Calculated properties

| Crystal | Space group | System | expt. | Theory | Remark | Result |
|---|---|---|---|---|---|---|
| As2Te3 | P63cm | - | As2Te3 (C2/m): bulk modulus 24 GPa (powder, high-pressure X-ray diffraction) | r2SCAN+rVV10 | - | bulk modulus K 15 GPa |
| Zr3Nb4N8 | Cm | - | - | r2SCAN | - | bulk modulus K 265 GPa |
| VW2O6 | P42/mnm | - | - | r2SCAN+U | - | volume per atom 11 Å3/atom |
| GdV | C2/m | - | - | r2SCAN | - | E_f 0.1 eV/atom |
| Sc3Co4Pd2In2Sn | Immm | - | - | r2SCAN | - | largest atom-resolved magnetic moment 1.53 μB; magnetic polarization J 0.00 T; magnitude of the spin polarization at the Fermi level 0.00 %; energy by which FM order is favored over the best competing order -55 meV per magnetic atom |
| BaCo2GeO6 | P-1 | - | - | r2SCAN+U | - | net magnetic moment μ 0.0 μB per atom |
| VCoP2 | P-3m1 | no spin | - | r2SCAN | - | volume per atom 13 Å3/atom |
| Cu2Au2TiO4 | P2/m | - | - | r2SCAN+U | - | E_f -1.3 eV/atom |
| Ru2IrO5 | Pm | - | - | r2SCAN | - | volume per atom 11 Å3/atom |
| Au2Hf2O5 | Pmn21 | - | - | r2SCAN | - | volume per atom 14 Å3/atom |
| tetragonal tungsten bronze K2TbNb5O15 | - | - | - | G₀W₀@r2SCAN | 4f levels left out | lowest direct QP gap from one-shot GW starting from r2SCAN 3.86 eV; energy of the minimum direct gap above Eg in r²SCAN-based G₀W₀ 0.34 eV |
| NaBC2O6 | C2 | - | - | r2SCAN | - | net magnetic moment μ 0.0 μB per atom |